First-principles data

Task: estimate the a learned potential, on a structure that the potential relaxed and DFT didn't result for the calcium bismuth oxide CaBi2O4 (P4_2/mbc).
Answer: equilibrium volume V0 from ML force field relaxation only (no DFT relaxation) 19.05 Å^3/atom, MLFF formation energy E_form of the MLFF-optimised structure without DFT re-optimisation -1.783 eV/atom and MLP-predicted formation energy with respect to competing phases for a structure relaxed by the MLP only, without DFT 51 meV per atom

Q: What does a learned potential, on a structure that the potential relaxed and DFT didn't give for the potassium gold telluride K3Au4Te4 (Pbam)?
A: The equilibrium volume V0 from ML force field relaxation only (no DFT relaxation) is 29.69 Å^3/atom, the MLFF formation energy E_form of the MLFF-optimised structure without DFT re-optimisation is -0.502 eV/atom and the MLP-predicted formation energy with respect to competing phases for a structure relaxed by the MLP only, without DFT is 52 meV per atom.

Q: What does a learned potential, on a structure that the potential relaxed and DFT didn't give for intermetallic Ta4Mo11Pt (P-43m)?
A: The equilibrium volume V0 from ML force field relaxation only (no DFT relaxation) is 16.00 Å^3/atom, the MLFF formation energy E_form of the MLFF-optimised structure without DFT re-optimisation is -0.127 eV/atom and the MLP-predicted formation energy with respect to competing phases for a structure relaxed by the MLP only, without DFT is 59 meV per atom.

Q: What does a learned potential, on a structure that the potential relaxed and DFT didn't give for the potassium silver barium telluride KAgBaTe2 (I4mm)?
A: The equilibrium volume V0 from ML force field relaxation only (no DFT relaxation) is 42.01 Å^3/atom, the MLFF formation energy E_form of the MLFF-optimised structure without DFT re-optimisation is -1.097 eV/atom and the MLP-predicted formation energy with respect to competing phases for a structure relaxed by the MLP only, without DFT is 175 meV per atom.

Task: estimate the a learned potential, on a structure that the potential relaxed and DFT didn't result for intermetallic Y2ZrPt2 (R-3).
Answer: equilibrium volume V0 from ML force field relaxation only (no DFT relaxation) 22.45 Å^3/atom, MLFF formation energy E_form of the MLFF-optimised structure without DFT re-optimisation -0.986 eV/atom and MLP-predicted formation energy with respect to competing phases for a structure relaxed by the MLP only, without DFT 63 meV per atom

Task: estimate the a learned potential, on a structure that the potential relaxed and DFT didn't result for MoSi7Se8S7Cl (P1).
Answer: equilibrium volume V0 from ML force field relaxation only (no DFT relaxation) 24.55 Å^3/atom, MLFF formation energy E_form of the MLFF-optimised structure without DFT re-optimisation -0.575 eV/atom and MLP-predicted formation energy with respect to competing phases for a structure relaxed by the MLP only, without DFT 141 meV per atom

Q: What does a learned potential, on a structure that the potential relaxed and DFT didn't give for the sodium molybdenum arsenide NaMoAs (P6_3/m)?
A: The equilibrium volume V0 from ML force field relaxation only (no DFT relaxation) is 23.10 Å^3/atom, the MLFF formation energy E_form of the MLFF-optimised structure without DFT re-optimisation is -0.303 eV/atom and the MLP-predicted formation energy with respect to competing phases for a structure relaxed by the MLP only, without DFT is 83 meV per atom.

Task: estimate the a learned potential, on a structure that the potential relaxed and DFT didn't result for LiCdAlS3 (Cc).
Answer: equilibrium volume V0 from ML force field relaxation only (no DFT relaxation) 21.03 Å^3/atom, MLFF formation energy E_form of the MLFF-optimised structure without DFT re-optimisation -1.274 eV/atom and MLP-predicted formation energy with respect to competing phases for a structure relaxed by the MLP only, without DFT 13 meV per atom

Task: estimate the a learned potential, on a structure that the potential relaxed and DFT didn't result for the magnesium mercury zinc oxide Mg2HgZnO4 (Pmn2_1).
Answer: equilibrium volume V0 from ML force field relaxation only (no DFT relaxation) 12.88 Å^3/atom, MLFF formation energy E_form of the MLFF-optimised structure without DFT re-optimisation -2.023 eV/atom and MLP-predicted formation energy with respect to competing phases for a structure relaxed by the MLP only, without DFT 103 meV per atom

Q: What does a learned potential, on a structure that the potential relaxed and DFT didn't give for NaZr6C2 (P4/nmm)?
A: The equilibrium volume V0 from ML force field relaxation only (no DFT relaxation) is 19.56 Å^3/atom, the MLFF formation energy E_form of the MLFF-optimised structure without DFT re-optimisation is -0.263 eV/atom and the MLP-predicted formation energy with respect to competing phases for a structure relaxed by the MLP only, without DFT is 240 meV per atom.

Q: What does a learned potential, on a structure that the potential relaxed and DFT didn't give for TaNbC2 (R3m)?
A: The equilibrium volume V0 from ML force field relaxation only (no DFT relaxation) is 11.23 Å^3/atom, the MLFF formation energy E_form of the MLFF-optimised structure without DFT re-optimisation is -0.604 eV/atom and the MLP-predicted formation energy with respect to competing phases for a structure relaxed by the MLP only, without DFT is 129 meV per atom.

Q: What does a learned potential, on a structure that the potential relaxed and DFT didn't give for the platinum phosphide Pt3P (P222_1)?
A: The equilibrium volume V0 from ML force field relaxation only (no DFT relaxation) is 15.75 Å^3/atom, the MLFF formation energy E_form of the MLFF-optimised structure without DFT re-optimisation is -0.165 eV/atom and the MLP-predicted formation energy with respect to competing phases for a structure relaxed by the MLP only, without DFT is 153 meV per atom.

Task: estimate the a learned potential, on a structure that the potential relaxed and DFT didn't result for AgZnSiBO5 (I-4).
Answer: equilibrium volume V0 from ML force field relaxation only (no DFT relaxation) 14.96 Å^3/atom, MLFF formation energy E_form of the MLFF-optimised structure without DFT re-optimisation -2.156 eV/atom and MLP-predicted formation energy with respect to competing phases for a structure relaxed by the MLP only, without DFT 116 meV per atom

Task: estimate the a learned potential, on a structure that the potential relaxed and DFT didn't result for intermetallic BaCu4Al (Cmmm).
Answer: equilibrium volume V0 from ML force field relaxation only (no DFT relaxation) 17.68 Å^3/atom, MLFF formation energy E_form of the MLFF-optimised structure without DFT re-optimisation -0.057 eV/atom and MLP-predicted formation energy with respect to competing phases for a structure relaxed by the MLP only, without DFT 80 meV per atom

Task: estimate the a learned potential, on a structure that the potential relaxed and DFT didn't result for BiCu23GaAs7S32 (P-42m).
Answer: equilibrium volume V0 from ML force field relaxation only (no DFT relaxation) 18.45 Å^3/atom, MLFF formation energy E_form of the MLFF-optimised structure without DFT re-optimisation -0.270 eV/atom and MLP-predicted formation energy with respect to competing phases for a structure relaxed by the MLP only, without DFT 58 meV per atom

Task: estimate the a learned potential, on a structure that the potential relaxed and DFT didn't result for Ti3Ta2Mo2PtB8 (Pmmm).
Answer: equilibrium volume V0 from ML force field relaxation only (no DFT relaxation) 10.42 Å^3/atom, MLFF formation energy E_form of the MLFF-optimised structure without DFT re-optimisation -0.837 eV/atom and MLP-predicted formation energy with respect to competing phases for a structure relaxed by the MLP only, without DFT 36 meV per atom

Q: What does a learned potential, on a structure that the potential relaxed and DFT didn't give for intermetallic CoZn2 (Fd-3m)?
A: The equilibrium volume V0 from ML force field relaxation only (no DFT relaxation) is 13.21 Å^3/atom, the MLFF formation energy E_form of the MLFF-optimised structure without DFT re-optimisation is 0.004 eV/atom and the MLP-predicted formation energy with respect to competing phases for a structure relaxed by the MLP only, without DFT is 104 meV per atom.

Task: estimate the a learned potential, on a structure that the potential relaxed and DFT didn't result for the lanthanum titanium oxide La4Ti3O12 (P2_1/c).
Answer: equilibrium volume V0 from ML force field relaxation only (no DFT relaxation) 12.95 Å^3/atom, MLFF formation energy E_form of the MLFF-optimised structure without DFT re-optimisation -3.623 eV/atom and MLP-predicted formation energy with respect to competing phases for a structure relaxed by the MLP only, without DFT 52 meV per atom
As measured, La4Ti3O12 (R-3) has a volume of 12.33 Å³/atom (diffraction).

Q: What does a learned potential, on a structure that the potential relaxed and DFT didn't give for the lanthanum copper tungsten oxide La4Cu3WO12 (R-3c)?
A: The equilibrium volume V0 from ML force field relaxation only (no DFT relaxation) is 12.38 Å^3/atom, the MLFF formation energy E_form of the MLFF-optimised structure without DFT re-optimisation is -2.591 eV/atom and the MLP-predicted formation energy with respect to competing phases for a structure relaxed by the MLP only, without DFT is 63 meV per atom.

Q: What does a learned potential, on a structure that the potential relaxed and DFT didn't give for Ti4GaC3O2 (P-3m1)?
A: The equilibrium volume V0 from ML force field relaxation only (no DFT relaxation) is 11.17 Å^3/atom, the MLFF formation energy E_form of the MLFF-optimised structure without DFT re-optimisation is -1.436 eV/atom and the MLP-predicted formation energy with respect to competing phases for a structure relaxed by the MLP only, without DFT is 123 meV per atom.

Q: What does a learned potential, on a structure that the potential relaxed and DFT didn't give for intermetallic PdPtCdPb (Cmcm)?
A: The equilibrium volume V0 from ML force field relaxation only (no DFT relaxation) is 18.42 Å^3/atom, the MLFF formation energy E_form of the MLFF-optimised structure without DFT re-optimisation is -0.297 eV/atom and the MLP-predicted formation energy with respect to competing phases for a structure relaxed by the MLP only, without DFT is 53 meV per atom.

Task: estimate the a learned potential, on a structure that the potential relaxed and DFT didn't result for intermetallic CsPt3Ga4 (P4/mmm).
Answer: equilibrium volume V0 from ML force field relaxation only (no DFT relaxation) 21.60 Å^3/atom, MLFF formation energy E_form of the MLFF-optimised structure without DFT re-optimisation -0.394 eV/atom and MLP-predicted formation energy with respect to competing phases for a structure relaxed by the MLP only, without DFT 193 meV per atom

Task: estimate the a learned potential, on a structure that the potential relaxed and DFT didn't result for the calcium copper titanium oxide CaCu2TiO4 (P2/c).
Answer: equilibrium volume V0 from ML force field relaxation only (no DFT relaxation) 12.99 Å^3/atom, MLFF formation energy E_form of the MLFF-optimised structure without DFT re-optimisation -2.302 eV/atom and MLP-predicted formation energy with respect to competing phases for a structure relaxed by the MLP only, without DFT 62 meV per atom

Q: What does a learned potential, on a structure that the potential relaxed and DFT didn't give for the hafnium germanide Hf10Ge7 (P-31m)?
A: The equilibrium volume V0 from ML force field relaxation only (no DFT relaxation) is 18.68 Å^3/atom, the MLFF formation energy E_form of the MLFF-optimised structure without DFT re-optimisation is -0.767 eV/atom and the MLP-predicted formation energy with respect to competing phases for a structure relaxed by the MLP only, without DFT is 23 meV per atom.